Simulation summary

r2SCAN gives Ca2Pd2In (space group P4/mbm) a ΔEf of -0.7 eV/atom.
r²SCAN+D3 gives triclinic SbOCl4 (space group P1) a ΔEf of -0.8 eV/atom.
r²SCAN+rVV10 predicts that Rb2Al2Se3S (space group P-1) has a ΔEf of -1.4 eV/atom.
r²SCAN+D4 gives triclinic C5H10O3Se2 (space group P1) a ΔEf of -0.3 eV/atom.
PBE gives ZrGa4 (space group I4/mmm) a ΔEf of -0.4 eV/atom.
PBE gives monoclinic Sr3H2Br4 (space group P21/m) a ΔEf of -1.6 eV/atom.
r2SCAN predicts that tetragonal RhZr2H4 (space group I4/mcm) has a ΔEf of -0.5 eV/atom.
r2SCAN predicts that cubic SnPdMnLi (space group F-43m) has a ΔEf of -0.5 eV/atom.
PBE predicts that cubic perovskite potassium niobate has a ΔEf of -2.5 eV/atom. Experimentally, KNbO3 (orthorhombic perovskite, Amm2) has a formation enthalpy of -1336 kJ/mol (powder, 298 K, oxide melt solution calorimetry with thermochemical cycle).
r2SCAN predicts that monoclinic SnLaLiP2 (space group P21/m) has a ΔEf of -1.0 eV/atom.
PBE gives hexagonal perovskite cesium vanadium trichloride a ΔEf of -1.6 eV/atom.
HSE06+D3 gives Sr2MgBr6 (space group R-3) a ΔEf of -2.1 eV/atom.
PBE gives orthorhombic NiMoSiP (space group Pnma) a ΔEf of -0.6 eV/atom.
r2SCAN gives tetragonal CdMg4SeS4 (space group I-4) a ΔEf of -1.4 eV/atom.
r2SCAN predicts that orthorhombic EuAsO2I (space group Cmcm) has a ΔEf of -1.9 eV/atom.
r2SCAN predicts that tetragonal ScBN2 (space group I-42d) has a ΔEf of -1.3 eV/atom.
r2SCAN predicts that rhombohedral TiCrNi2O6 (space group R3) has a ΔEf of -2.1 eV/atom.
r2SCAN predicts that triclinic Sr2CmTaO6 (space group P1) has a ΔEf of -3.3 eV/atom.
r2SCAN predicts that monoclinic (H3O)Cs3(SO4)2·H2O (space group Cm) has a ΔEf of -1.6 eV/atom.
r²SCAN+U predicts that NaCoO2 (space group I-42d) has a ΔEf of -1.4 eV/atom.
r²SCAN+rVV10 gives tetragonal CoU2Sb4 (space group P-4m2) a ΔEf of -0.5 eV/atom.
r²SCAN+rVV10 predicts that KGdGeS4 (space group P21) has a ΔEf of -1.5 eV/atom.
HSE06 gives tetragonal NbLi2NaO4 (space group I-42m) a ΔEf of -2.4 eV/atom.
r2SCAN gives Hf5Si3B (space group P63/mcm) a ΔEf of -0.8 eV/atom.
PBE0 gives BeP2O6 (space group C2) a ΔEf of -2.4 eV/atom.
r²SCAN+D4 predicts that monoclinic MoO3·2H2O (space group Cm) has a ΔEf of -1.4 eV/atom. When H2MoO4(H2O) (yellow, P21/c) is measured, the formation enthalpy is -1359.8 kJ/mol.
r²SCAN+rVV10 gives cubic cesium dichlorobromide (space group Pa-3) a ΔEf of -1.3 eV/atom.
r2SCAN predicts that tetragonal CdPd2Ho2 (space group P4/mbm) has a ΔEf of -0.9 eV/atom.
HSEsol predicts that RbZn3ScS5 (space group R3m) has a ΔEf of -1.4 eV/atom.
r2SCAN predicts that orthorhombic Cr2NaF6 (space group Pmn21) has a ΔEf of -3.0 eV/atom.
r²SCAN+rVV10 gives CsCa(OH)3 (space group R3c) a ΔEf of -1.8 eV/atom.
r²SCAN+rVV10 gives hexagonal Bi6LaSe9Br3 (space group P-6) (no spin) a ΔEf of -0.8 eV/atom.